First-principles data

Compound	Space group	Case	Theory	Result	experiment
mercury–oxygen defect pair in the Ga31In5N36 lattice	-	-	VASP (PBE+U)	nonradiative hole capture barrier 0.00180 eV; photoluminescence energy 2.11 eV; radiative electron capture coefficient 1.90 10⁻¹³ cm³/s	-
tetragonal BaYBi	No. 139	-	DFT (PBE)	mean atomic volume 38.1 A^3/atom	-
orthorhombic CsRu3RhAs4	No. 28	-	r²SCAN+rVV10	net magnetic moment μ 0.00 μB per atom	-
Ba2DyBiO6	Fm-3m	-	r2SCAN meta-GGA	mass density 7.73 g/cm^3; formation energy with respect to competing phases 7 meV/atom	-
O dopant in Al20Ga26In2N48 under an applied strain of +1.5%	-	-	VASP (PBEsol, Makov-Payne)	ε(+/−) depth -0.646 eV; E_opt 0.177 eV	-
tetragonal UAsSe	No. 129	-	r2SCAN meta-GGA	theoretical E_gap 0.00 eV	band gap 0 eV (PbFCl type, metallic, no gap)
rhombohedral InAcI	No. 166	-	r²SCAN+rVV10	net magnetic moment μ 0.00 μB per atom	-
monoclinic La3AsS3	No. 9	-	r²SCAN+rVV10	theoretical E_gap 1.40 eV	-
tetragonal CaCoSi	No. 129	-	r²SCAN+rVV10	mass density 3.91 g/cm^3; formation energy with respect to competing phases 15 meV/atom; cohesive energy per atom 4.49 eV/atom; D(EF) 0.42 per eV per atom	-
cubic NpO2	No. 225	-	HSE06 hybrid DFT	formation enthalpy -3.68 eV/atom	formation enthalpy -256.7 kcal/mol, or -3.711 eV/atom (298 K, oxygen bomb calorimetry)
rock-salt SrO	Fm-3m	-	r²SCAN+rVV10	self-trapping energy EST of a hole 0.34 eV; energy of the self-trapped hole level above the valence band maximum 1.28 eV	-
cubic PbF2	-	-	r²SCAN+rVV10	theoretical E_gap 4.88 eV	band gap 5.84 eV (298 K, reflectance)
rhombohedral Sr3CaTiO6	No. 167	ion: H, by: interstitial, directions: 1	r²SCAN (on a learned potential's structures, which DFT didn't relax again where its forces were small, with any size correction from that potential's own relaxations)	diffusion barrier for interstitial H 0.40 eV	-
tetragonal LaPtInSn2	No. 129	-	r2SCAN meta-GGA	mass density 8.92 g/cm^3; formation energy with respect to competing phases 65 meV/atom; cohesive energy per atom 4.43 eV/atom; D(EF) 0.29 per eV per atom	-
orthorhombic PbUSe3	No. 62	-	r²SCAN+rVV10	mass density 8.34 g/cm^3; cohesive energy per atom 4.61 eV/atom	-
ThPt3Hg	I4/mmm	no spin	r²SCAN+rVV10	theoretical E_gap 0.00 eV	-